{"compound": "Al1 Pt6 Zr1", "space_group": "P4/mmm", "method": "PBEsol", "ΔE_f [eV/atom]": -0.9}
{"compound": "Ag1 Cd2 Pt1", "space_group": "P4/mmm", "method": "SevenNet-l3i5 (machine-learned potential)", "C11 [GPa]": 149.9, "C12 [GPa]": 78.62, "C13 [GPa]": 108.4, "C33 [GPa]": 152.7, "C44 [GPa]": 31.14}
{"compound": "GaP", "space_group": "Pa-3", "method": "optB88-vdW", "remark": "doubtful: it includes the strain energy of another functional's geometry", "ΔE_f [eV/atom]": -0.3, "experiment": "GaP (cubic, F-43m): formation enthalpy = -102.5 kJ/mol (298 K)"}
{"compound": "ordered Zr0.5Ti0.5Te2", "space_group": "C2/m", "system": "at p = 2 GPa", "method": "LDA (VWN)", "DOS within ~0.2 eV of E_F [states/eV per atom]": 0.406}
{"compound": "O1 Ti3", "space_group": "Cmmm", "method": "WC", "remark": "doubtful: it includes the strain energy of another functional's geometry", "ΔE_f [eV/atom]": -1.5}
{"compound": "Ce1 H6 Na1 Os1", "space_group": "F-43m", "system": "at p = 8 GPa", "method": "PBEsol+SOC", "magnetic moment [μ_B/atom]": 0.1}
{"compound": "Ba1 Pd2 Zn1", "space_group": "R-3m", "method": "HSE06", "calculated energy band gap [eV]": 0.0}
{"compound": "Al3 Ru2", "space_group": "I4/mmm", "system": "+2.25% shear, axes [100] and [001]", "method": "PBEsol", "DOS within ~0.2 eV of E_F [states/eV per atom]": 0.280, "strain energy per atom [meV atom⁻¹]": 2.588, "tangential stress [GPa]": 2.712}
{"compound": "Sr2CuInO3Te", "space_group": "P4/nmm", "method": "HISS+SOC", "conduction-band effective mass [m_e]": 0.27}
{"compound": "HfTiSe2Te2", "space_group": "P-3m1", "system": "+1% uniaxial strain along [11-20]", "method": "HSE06+D3(BJ)", "calculated energy band gap [eV]": 0.0}
{"compound": "Al2 S2 Se1", "space_group": "Cc", "method": "HSE06", "calculated minimum vertical band gap [eV]": 3.979, "directional harmonic mean hole mass ⟨1/m_h*⟩⁻¹ [m_e]": 1.599}
{"compound": "ReB2 (rhenium diboride)", "space_group": "R-3m", "method": "PBEsol", "cell volume per atom [A^3/atom]": 9, "experiment": "ReB2 (P63/mmc): volume = 9.08 Å³/atom (diffraction)"}
{"compound": "As3 Ga1 In3 N1", "space_group": "Amm2", "method": "r2SCAN", "D_calc [g/cc]": 5.747, "average nearest-neighbour interatomic distance [angstrom]": 2.395, "lattice parameter a [angstrom]": 4.011, "b [angstrom]": 8.206, "lattice parameter c [angstrom]": 11.46, "⟨d⟩ from the N site to its 4 NNs [angstrom]": 2.256}
{"compound": "ZnGeAs2", "space_group": "Pna21", "method": "HSE06", "calculated minimum vertical band gap [eV]": 1.122, "experiment": "ZnGeAs2 (I-42d): band gap = 1.15 eV"}
{"compound": "Cu2 Sn1 Ti1", "space_group": "I4/mmm", "system": "in the unit cell of TiPd2Sn", "method": "AM05", "DOS within ~0.2 eV of E_F [states/eV per atom]": 0.859, "mean magnitude of the group velocity on the Fermi surface [10⁵ m/s]": 3.054}
{"compound": "Al2 N7 Sc5", "space_group": "R-3m", "method": "r2SCAN", "ΔE_f [eV/atom]": -1.9}
{"compound": "Ga1 In3 N7 Sc3", "space_group": "R3m", "system": "-1% biaxial strain parallel to (0001)", "method": "PBEsol", "remark": "doubtful", "static dielectric constant": 46}
{"compound": "ordered GaAs0.6Sb0.4", "space_group": "I-4m2", "method": "PET-OMAD-S+D3(BJ) (machine-learned potential)", "cell volume per atom [A^3/atom]": 24}
{"compound": "AlNbO4 (aluminum niobate)", "space_group": "I41md", "system": "in the unit cell of GaNbO4", "method": "r²SCAN+rVV10", "calculated energy band gap [eV]": 2.5}
{"compound": "Cu1 Nb1 Zn1", "space_group": "P-6m2", "system": "in the unit cell of NbIrZn", "method": "HSE06", "softest optical mode frequency at q = 0 (negative if unstable) [cm^-1]": 73.65}
{"compound": "Nb1 W1", "space_group": "P42/mmc", "method": "SCAN+rVV10", "DOS within ~0.2 eV of E_F [states/eV per atom]": 0.882}
{"compound": "Sn2S3", "space_group": "C2/m", "method": "optB86b-vdW", "ΔE_f [eV/atom]": -0.5, "experiment": "Sn2S3 (Pnma): formation enthalpy = -63 kcal/mol (298 K)"}
{"compound": "Ca2 Mg1 S3", "space_group": "P-3m1", "method": "LMBJ", "directional harmonic mean hole mass ⟨1/m_h*⟩⁻¹ [m_e]": 0.675}
{"compound": "As1 Ca2 Cl1", "space_group": "P4/mmm", "method": "r2SCAN", "calculated energy band gap [eV]": 0.4}
{"compound": "Br1 Cd1 F2 K1", "space_group": "P4/mmm", "method": "r2SCAN", "calculated minimum vertical band gap [eV]": 4.024}
{"compound": "cubic rhenium trioxide", "system": "at p = 12 GPa", "method": "PBEsol", "remark": "without LO-TO splitting", "ω_max(Γ) [cm^-1]": 800}
{"compound": "Au1 Pt1 Ru1 V1", "space_group": "Pmmm", "system": "-1.5% biaxial strain parallel to (100)", "method": "r2SCAN", "remark": "doubtful", "softest optical mode frequency at q = 0 (negative if unstable) [cm^-1]": 99.84}
{"compound": "Ru3Ni2Al5", "space_group": "P2/m", "method": "BEEF-vdW", "cell volume per atom [A^3/atom]": 13}
{"compound": "2H-silicon carbide", "system": "+2.4% [1-100] uniaxial strain, lateral dimensions fixed", "method": "rSCAN", "strain energy per atom [meV atom⁻¹]": 9.490, "tension-positive uniaxial stress [GPa]": 12.29}
{"compound": "I6 Pb2 Zn1", "space_group": "P-31m", "method": "evGW0@r²SCAN", "calculated energy band gap [eV]": 3.7}
{"compound": "F3 Li1 Na2 O3 W1", "space_group": "R3", "method": "r2SCAN", "cell volume per atom [A^3/atom]": 12}
{"compound": "TaRhCo", "space_group": "P63/mmc", "system": "+3% biaxial strain in the (0001) plane", "method": "PBEsol", "cell volume per atom [A^3/atom]": 14}